Compound & Symmetry & Theory & Calculated bandgap energy [eV] & expt. \\
\hline
InSe & R-3m & DD-r2SCANH with spin-orbit coupling & 1.40 & InSe (layered bulk crystal, polytype not specified, R3m): band gap = 1.35 eV (optical transmission) \\
antiperovskite Ca3NP & Pnma & HSE06 & 2.07 & - \\